Calculated properties

Within HSE06@PBE, MgCdSnGeO₆ (space group R3) (+1% [11̄00] uniaxial strain) is found to have a calculated smallest direct gap of 3.192 eV.
Within AM05, MoSTe (space group R3m) is found to have a calculated smallest direct gap of 1.257 eV.
Within r2SCANh, ordered In₂S₁.₅Se₁.₅ (space group R32) (-2.4% (101̄0) biaxial strain) (remark: doubtful: the step to a band edge, which was taken from another method's bands, may not hold here) is found to have a calculated smallest direct gap of 0.596 eV.
AsNbO₄ (space group Pnna) was studied in PBE0, where its calculated smallest direct gap equals 4.767 eV.
ordered Sn₀.₅Si₀.₅O₂ (space group P2₁) was studied in PBE0, where its calculated smallest direct gap equals 5.526 eV.
Se₂S (space group C2) was studied in LDA (VWN), where its calculated smallest direct gap equals 0.916 eV.
As measured, ZrO2 (monoclinic, P21/c) has a smallest direct gap of 5.3 eV (electron energy loss spectroscopy). ferroelectric orthorhombic ZrO₂ was studied in PBE0@PBE, where its calculated smallest direct gap equals 6.791 eV.
In the lab, La2O3 (C-form, Ia-3) shows an optical gap of 5.6 eV (film, onset of strong absorption, UV absorption edge). A-La₂O₃ was studied in r2SCANh+D4, where its calculated smallest direct gap equals 5.228 eV.
Al₂Se₂ClBr (space group Pmm2) (+1.2% (001) biaxial strain) was studied in GW (G0W0 from PBE), where its calculated smallest direct gap equals 2.660 eV.
Within HSE06@PBE, HfSnO4 (space group P-4m2) (at 20 GPa) is found to have a calculated smallest direct gap of 4.045 eV.
In the lab, Zr0.5Ti0.5O2 (alloy, Pbcn) shows a band gap of 3.65 eV (diffuse reflectance at room temperature). ordered Zr₀.₅Ti₀.₅O₂ (space group P2₁/m) was studied in DFT-LDA (remark: doubtful: the cell's symmetry or starting geometry may have kept it from a lower structure), where its calculated smallest direct gap equals 3.244 eV.
Within LAK, PbSnTe₂ (space group R3̄m) is found to have a calculated smallest direct gap of 0.867 eV.